[r2SCAN meta-GGA] Sc2TeS2 (Fddd): D_calc = 3.82 g/cm³, energy relative to the most stable decomposition products = 38 meV per atom, crystal binding energy relative to isolated atoms = 5.15 eV/atom
[DD-RSH-CAM, as a correction to r²SCAN+rVV10] RbMo2O4F5 (010) (Imm2, orthorhombic): IP (DD-RSH-CAM) = 11.87 eV, electron affinity χ calculated with DD-RSH-CAM = 4.81 eV
[r2SCAN meta-GGA] HfTaCN (10-10) (P63mc, hexagonal): work function φ = 3.5 eV
[r2SCAN meta-GGA] Ti9O2N8 (P-1): D_calc = 5.11 g/cm³, energy relative to the most stable decomposition products = 47 meV per atom, crystal binding energy relative to isolated atoms = 6.65 eV/atom, density of states at the Fermi level = 0.38 per eV per atom
[r2SCAN meta-GGA] zirconium monogermanide (P213, cubic): D_calc = 6.92 g/cm³, energy relative to the most stable decomposition products = 319 meV per atom, crystal binding energy relative to isolated atoms = 5.34 eV/atom, density of states at the Fermi level = 0.76 per eV per atom
[r2SCAN meta-GGA] V2OsB2 (Pmmn): total magnetic moment per atom = 0.0 μB/atom
[r2SCAN meta-GGA] Hg6Ga2Se9 (100) (P-4n2, tetragonal): valence band maximum below the vacuum level = 5.9 eV
[r2SCAN meta-GGA] AcNiC2 (Cc): bulk modulus K = 126 GPa
[r²SCAN+rVV10] Hg17Te2 (Pm, monoclinic): D_calc = 12.02 g/cm³, crystal binding energy relative to isolated atoms = 0.93 eV/atom, density of states at the Fermi level = 0.26 per eV per atom
[HSE06 hybrid DFT] BaSr2Al2N4 (Pnna, orthorhombic): calculated direct band gap = 2.63 eV
[r²SCAN+U+rVV10] MnAs2O4 (P21/c, monoclinic): total magnetic moment per atom = 0.0 μB/atom
[r²SCAN+U] CsLiNi12Sb2O18 (C2/m): area-weighted mean surface energy from the Wulff construction = 0.65 J/m², relative area of the most exposed facet family in the Wulff construction = 64 %, flatness of the equilibrium crystal shape = 3.34, elongation of the Wulff shape = 1.09, particle sphericity from the Wulff construction = 0.69, nanoparticle formation energy (size 5 nm) = -1.311 eV/atom
[r2SCAN meta-GGA] Ti3O2N2 (R-3m): D_calc = 4.53 g/cm³, energy relative to the most stable decomposition products = 86 meV per atom, crystal binding energy relative to isolated atoms = 6.64 eV/atom, density of states at the Fermi level = 0.32 per eV per atom
[HSE06 hybrid DFT] Sc2Ti2N5H (C2): total magnetic moment per atom = 0.0 μB/atom
[r2SCAN meta-GGA] TiRuB3 (R-3m, rhombohedral): formation enthalpy = -0.7 eV/atom
[r2SCAN meta-GGA] alpha-aluminum orthophosphate: ion-clamped dielectric constant (r²SCAN) = 2.36 [observed: electronic permittivity 2.35 (along c, optical value quoted from Weber's handbook)]
[r2SCAN meta-GGA] MnCo10Al9 (P1, triclinic): formation enthalpy = -0.4 eV/atom
[DFT (PBEsol)] Hf2Sb (001) (P4/nmm, tetragonal): work function φ = 3.4 eV
[HSE06 hybrid DFT] LiSc2Ti2N5 (P-1): calculated band gap = 0.9 eV
[HSE06 hybrid DFT] LiCu7Mo3O16(ClO4) (Pm, monoclinic) (remark: the magnetic order is undecided): maximum magnetic moment on an individual atom = 0.74 Bohr magnetons, Js = 0.03 T, energy change from FM to the most stable non-FM ordering = -8 meV per magnetic atom
[r2SCAN meta-GGA] thortveitite-type magnesium diarsenate (C2/m, monoclinic): volume per atom = 12 Å^3/atom [observed: volume 11.77 Å³/atom (diffraction)]
[r2SCAN meta-GGA] Co4AlGe3 (11-20) (R3, rhombohedral): surface energy γ = 1.6 J/m²
[r2SCAN meta-GGA] CrFe2Pt4 (I4/mmm, tetragonal): D_calc = 15.59 g/cm³, energy relative to the most stable decomposition products = 45 meV per atom, crystal binding energy relative to isolated atoms = 5.40 eV/atom, density of states at the Fermi level = 0.57 per eV per atom
[r²SCAN+rVV10] Cs4RbBiNbO3 (Pnnm, orthorhombic): volume per atom = 38 Å^3/atom